LDA predicts that RbNa5S6 [Amm2] (-1.5% biaxial strain in the (010) plane) has an average electron effective mass of 0.32 m₀.

PBE predicts that La₄Co₂InGe₄ [C2/m, #12] has an enthalpy of formation of -0.67 eV atom⁻¹.

PET-MAD-S 1.6 (machine-learned potential) gives Hf2ZrCAs [R3m] an incompressibility of 123 GPa.

PBEsol gives ordered Sc₀.₅In₀.₅N [R3̄m, #166] ((112̄0) plane strained biaxially by +3%, remaining dimensions unchanged) a lowest zone-center optical phonon frequency (negative if imaginary) of 96.15 cm-1.

LDA predicts that ordered Si₀.₅Ge₀.₅ [R3̄m, #166] (+1% axial strain in the [0001] direction) has a calculated minimum direct band gap of 0.940 eV.

PET-MAD-S 1.6 (machine-learned potential) predicts that Ta2O5 [Cmmm] (+2.25% biaxial strain in the (001) plane) has an energy difference ΔE with respect to the unstrained lattice of 22.18 meV per atom and an average in-plane stress (tensile positive) of 10.95 GPa.

PBE+U predicts that Ag₈CrO₆ [P6₃cm, #185] has a V/N of 15.5 Å3/atom.

r2SCAN+D4 predicts that InGaS2 [R3m] (remark: doubtful: it includes the strain energy of another functional's geometry) has an enthalpy of formation of -0.74 eV atom⁻¹.

AM05 predicts that a sheet of NbMoS3Se (-0.5% biaxial strain in its plane) has a density of states N(E) averaged over approximately E_F ± 0.2 eV of 0.592 states/eV per atom.

PBEsol gives fluorite-type Al₂Cu a V/N of 15.7 Å3/atom. In experiments on Al2Cu (I4/mcm), the volume is 14.96 Å³/atom (diffraction).

PBEsol predicts that CoAl [Cm, #8] has a V/N of 11.7 Å3/atom.

PBE+D3(BJ) gives SbTaP2I2 [P-6m2] (at 1 GPa) a ΔV/V of -2.612 %.

optB88-vdW predicts that OsTcO₆ [P4/mmm, #123] has a density of states N(E) averaged over approximately E_F ± 0.2 eV of 0.315 states/eV per atom.

PBEsol predicts that Ga₃AsBi₂ [P3m1, #156] (lattice parameters set to Ga₃AsSb₂ values) has a density of states N(E) averaged over approximately E_F ± 0.2 eV of 0.097 states/eV per atom.

r²SCAN gives Sr₂CaMn₄O₈ [Cmmm, #65] a magnetic moment of 1.14 μ_B/atom.

PBEsol gives ordered GeS₀.₅Te₀.₅ [Cm, #8] a lattice constant a of 7.135 Å, a unit-cell edge length b of 3.981 Å, a c-axis lattice parameter of 6.800 Å, a D_calc of 5.555 g/cc, a mean NN distance of 2.592 Å and an angle between the a and c axes of the conventional cell of 109.3 degrees.

mBJ gives NaScSe₂O₆ [Pnma, #62] (shear strain of +2.25% between the [010] and [100] directions) a calculated minimum direct band gap of 4.992 eV. Experimentally, unstrained NaScSe2O6 (Pnma) has an optical gap of 5.5 eV (298 K, UV-vis diffuse reflectance).

PBEsol gives GeSe [P6₃mc, #186] an energy difference ΔE with respect to the R3m phase of 167.8 meV per atom.

PBEsol gives PbY₂ZrO₆ [I4̄2m, #121] (remark: doubtful) an average electron effective mass of 1.62 m₀.

WC predicts that HfTa₂MoC₄ [R3m, #160] ([11̄00] axis strained by +3%, remaining dimensions unchanged) has a density of states N(E) averaged over approximately E_F ± 0.2 eV of 0.341 states/eV per atom.

PET-OMat-S (machine-learned potential) predicts that TiWCo₃Al₃ [P4̄m2, #115] (remark: without LO-TO splitting) has a highest phonon wavenumber at q = 0 (without LO–TO splitting) of 393 cm-1.

rev-vdW-DF2 gives MnVS₃ [C2/m, #12] a largest local spin magnetic moment μ_spin of 3.789 Bohr magnetons.

PET-MAD-S 1.6 (machine-learned potential) predicts that YScInN₃ [P3m1, #156] has a G_VRH of 106.0 GPa, a modulus of elasticity (Hill average) of 264.3 GPa, an elastic constant C11 of 339.5 GPa, an elastic constant C12 of 98.81 GPa, an elastic constant C13 of 83.32 GPa and an elastic constant C33 of 352.4 GPa.

PBE+rVV10L gives L12 NiPt₃ [Pm3̄m, #221] (biaxial ε_∥ = -3.6%, (110) plane) a magnetic moment of 0.00 μ_B/atom.

LDA gives wurtzite MgO [P6₃mc, #186] (shear strain of +5.4% between the [11̄00] and [0001] directions) a calculated minimum direct band gap of 3.249 eV. As measured, unstrained MgO (Fm-3m) has a band gap of 7.7 eV (direct, optical).

GW (G₀W₀@PBEsol) predicts that ScBiAl2O6 [R3] has a calculated minimum direct band gap of 4.071 eV.

PBE predicts that Cd₂HgTe₃ [C222, #21] (biaxial ε_∥ = +1%, (001) plane) has a calculated band-gap energy of 0.00 eV.

r²SCAN gives TiVSi₂ [Pmmm, #47] a V/N of 13.5 Å3/atom.

SCAN predicts that SnSi2CGe2 [Imm2] (remark: doubtful: it includes the strain energy of another functional's geometry) has an enthalpy of formation of 0.20 eV atom⁻¹.

LDA predicts that SiC [P6̄m2, #187] (biaxial ε_∥ = +2.4%, (0001) plane) has a lowest zone-center optical phonon frequency (negative if imaginary) of 68.97 cm-1.

MACE-MPA-0 (machine-learned potential) predicts that HgZn3S4 [P3m1] (remark: without LO-TO splitting) has a highest phonon wavenumber at q = 0 (without LO–TO splitting) of 315 cm-1.

PBE+D4 gives Zn₄Se₂STe [Pm, #6] (biaxial ε_∥ = -0.75%, (010) plane) a hole effective mass m_h* harmonically averaged over directions of 0.249 m₀.